SrTe2 in Pa-3
functional: PET-MAD-S 1.6 (machine-learned potential)
ΔEf: -1.28 eV per atom

Ta3N5 in Cmcm
functional: PET-OMat-S (machine-learned potential)
ΔEf: -1.11 eV per atom
experiment: formation enthalpy = -849.8 kJ/mol, or -1.101 eV/atom (powder, high-temperature oxide melt drop solution calorimetry)

TaW2MoN4 in Amm2
functional: PET-OMat-S (machine-learned potential)
ΔEf: -0.53 eV per atom

FePdSn3Pb in C2
functional: DFT-PBE
remark: doubtful: it includes the strain energy of another functional's geometry
ΔEf: -0.05 eV per atom

LuTe in P63/mmc
functional: PET-OMAD-S (machine-learned potential)
ΔEf: -1.12 eV per atom

SrAl4 in I4/mmm
functional: DFT-PBE
ΔEf: -0.23 eV per atom

TiMo2Si6 in C222
functional: DFT-PBEsol
ΔEf: -0.61 eV per atom

Ti4S4TeSe3 in P3m1, sheet, 1 layer
functional: MACE-MPA-0 (machine-learned potential)
remark: doubtful: it includes the strain energy of another functional's geometry
ΔEf: -1.16 eV per atom

Ba2Sn5Ge in Amm2
functional: PET-OMAD-S (machine-learned potential)
ΔEf: -0.49 eV per atom

CaMg2CdN2I2 in Cmm2
functional: DFT-PBEsol
ΔEf: -0.68 eV per atom

Bi3SbO4Br4 in I4mm
functional: DFT (LDA)
ΔEf: -1.49 eV per atom

InGaAl10N6P6 in P1
functional: PBE+D3
remark: doubtful: it includes the strain energy of another functional's geometry
ΔEf: -0.61 eV per atom

SnBiSbTe4 in R3m, sheet, 1 layer
functional: DFT (LDA)
ΔEf: -0.16 eV per atom

CuAlTe2 in R-3m
functional: PET-MAD-S 1.6 (machine-learned potential)
ΔEf: -0.20 eV per atom

ScHf3 in P63/mmc
functional: PW91
remark: doubtful: it includes the strain energy of another functional's geometry
ΔEf: -0.01 eV per atom

Co2GeSi in P21
functional: DFT-PBE
remark: doubtful: it includes the strain energy of another functional's geometry
ΔEf: -0.25 eV per atom